Calculated properties

MS-PBEl gives triclinic C24H16F4I2N2 (space group #2) (uniaxial [010] strain of -1.2%) (remark: doubtful: the cells may differ in a second way, such as a distortion that only some of them made, so their differences needn't come from the stated change) a calculated bandgap energy of 3.58 eV.
PBEsol+DMFT predicts that monoclinic Mn3IrRhSe8 (manganese iridium rhodium selenide) (space group #8) (remark: not the ground state) has a calculated bandgap energy of 0.00 eV.
HSE06+D3 gives triclinic C12H8N2O4 (space group #2) (at 2 gigapascals) a calculated bandgap energy of 3.36 eV.
HISS predicts that monoclinic PbCdAg2S3Te (space group #8) (remark: doubtful) has a calculated bandgap energy of 0.68 eV.
LDA gives cubic intermetallic TiCu5 (space group #216) (uniaxial ε_[110] = +1.5%, ε⊥ = 0) a calculated bandgap energy of 0.00 eV.
r2SCANh gives TiSeSN3Cl2 (space group P-1) (remark: doubtful) a calculated bandgap energy of 0.19 eV.
Measurements on K2SrTa2O7 (I4/mmm) find an optical gap of 3.8 eV (roughly, at an unstated temperature, by diffuse reflectance, on a powder). r2SCAN+SOC predicts that tetragonal K2SrTa2O7 (potassium strontium tantalum oxide) (space group #139) (uniaxial [110] strain of -3%) has a calculated bandgap energy of 2.60 eV.
HSE06 gives Pd2NiIn (space group P4/mmm) (on the lattice of Pd2AuIn) a calculated bandgap energy of 0.00 eV.
LDA gives triclinic ordered Ta1.5Nb0.5O5 (space group #1) (uniaxial ε_[100] = +3%, ε⊥ = 0) a calculated bandgap energy of 2.66 eV.
CAM-B3LYP predicts that In6WO12 (space group R-3) has a calculated bandgap energy of 6.81 eV.
In experiments on TiO2 (anatase, I41/amd), the band gap is 3.2 eV (bulk value). HSE06 gives ramsdellite TiO2 (space group #62) a calculated bandgap energy of 4.13 eV.
HSE06 gives hexagonal intermetallic SrPtAu4 (space group #187) a calculated bandgap energy of 0.00 eV.
r2SCAN gives rhombohedral intermetallic NbMo6 (space group #166) (+1.2% (0001) biaxial strain) a calculated bandgap energy of 0.00 eV.
HSE06 gives tetragonal YSb2O4Cl (space group #123) a calculated bandgap energy of 1.63 eV.
Experiment gives TiCaO3 (orthorhombic perovskite, Pnma) a band gap of 3.5 eV. CAM-B3LYP predicts that tetragonal TiCaO3 perovskite has a calculated bandgap energy of 6.88 eV.
r2SCAN+D3(BJ) gives C3H9In (space group P42/n) (at 4.5 GPa) a calculated bandgap energy of 4.39 eV.
Experiment gives unstrained SiC (8H, P63mc) a band gap of 2.86 eV (indirect, exciton gap). CAM-B3LYP gives 8H-SiC (+5.4% [11-20]/[1-100] shear strain) a calculated bandgap energy of 5.41 eV.
r2SCAN gives trigonal Lu2CN2O2 (space group #164) a calculated bandgap energy of 4.28 eV.
rVV10 gives C20H8Cl4N2 (space group P21/c) (at 3 GPa) a calculated bandgap energy of 0.26 eV.
LDA gives Nb2TiSiC4 (space group P3m1) a calculated bandgap energy of 0.00 eV.
HSE06 gives tetragonal ordered PbS0.4Se0.2Te0.4 (space group #107) (+2% (110) biaxial strain) a calculated bandgap energy of 1.13 eV.
HSE06+D3 gives rhombohedral HfOI2 (space group #160) a calculated bandgap energy of 1.91 eV.
r2SCAN-L predicts that Sr2Zn3Al5 (space group P-4m2) (-3% biaxial strain in the (110) plane) has a calculated bandgap energy of 0.00 eV.
r2SCAN gives orthorhombic intermetallic Nb8Fe (space group #69) (at 2 gigapascals) a calculated bandgap energy of 0.00 eV.
LDA (VWN) predicts that LiAlO2 (space group P63/mmc) has a calculated bandgap energy of 3.95 eV.
evGW0@r2SCAN gives Li2ZrF6 (space group P-31m) a calculated bandgap energy of 11.79 eV.
HSE06+D3 predicts that triclinic C14H14Cl2ZnN2O (space group #2) (lattice fixed to that of C14H14Cl2HgN2O) has a calculated bandgap energy of 2.90 eV.
HSE06 gives orthorhombic Ga2Al2N2PAs (space group #38) (50% unlike-species pairs, Amm2 ordering) a calculated bandgap energy of 0.00 eV.
In experiments on unstrained GaAs (cubic, F-43m), the band gap is 1.4 eV (298 K). r2SCAN gives wurtzite GaAs (+3% (11-20) biaxial strain) a calculated bandgap energy of 0.33 eV.
HSE06 gives In3P2Sb (space group I4/mmm) a calculated bandgap energy of 0.00 eV.
OFR2 gives CaScAl6 (space group P4/mmm) (+3% biaxial strain in the (001) plane, other dimensions held) a calculated bandgap energy of 0.00 eV.
r2SCAN+SOC gives monoclinic ordered GaAsSe1.5Te1.5 (space group #10) (uniaxial [010] strain of +1%) a calculated bandgap energy of 0.00 eV.